First-principles data

Within r²SCAN, PbVO3 [P4mm] (+0.8% biaxial strain in the (110) plane) is found to have a volume of 13.9 Å³/atom. In the lab, unstrained PbVO3 (P4mm) shows a volume of 13.53 Å³/atom (300 K, diffraction).
the Ta-W-Mo compound Ta₂WMo₂ [No. 12] (biaxial ε_∥ = +1.5%, (001) plane) was studied in GGA-PBEsol, where its volume equals 16.4 Å³/atom.
Within TPSS, ordered TaW₁.₅Mo₀.₅N₃ [No. 38] is found to have a volume of 10.5 Å³/atom.
Within LDA, the Pt-Cd-Zn compound PtCd₂Zn [No. 123] (-1% [001] uniaxial strain) is found to have a volume of 16.8 Å³/atom.
K2SnCl6 [Fm-3m] was studied in PET-MAD-S 1.6 (machine-learned potential), where its volume equals 27.8 Å³/atom. Experimentally, it has a volume of 27.64 Å³/atom (diffraction).
Ba₂ScTaO₆ (barium scandium tantalum oxide) [No. 38] was studied in SevenNet-0 (machine-learned potential), where its volume equals 14.5 Å³/atom.
Cd₃CoSe₂S₂ [No. 38] (without spin polarization) was studied in RPBE, where its volume equals 25.7 Å³/atom.
Within MACE-MPA-0 (machine-learned potential), the Mn-Co-Pt-Pd compound MnCo₃Pt₂Pd₂ [No. 47] is found to have a volume of 13.7 Å³/atom.
GaB₅N₄P₂ [No. 38] was studied in LDA, where its volume equals 11.8 Å³/atom.
Within GGA-PBEsol, ε-FeSi (biaxial ε_∥ = -0.8%, (001) plane) is found to have a volume of 10.6 Å³/atom.
Within GGA-PBEsol, Li₃MoI₆ (lithium molybdenum iodide) [No. 225] (under 15 GPa) is found to have a volume of 24.8 Å³/atom.
Within LDA, the Nb-Cu compound NbCu [No. 187] is found to have a volume of 14.4 Å³/atom.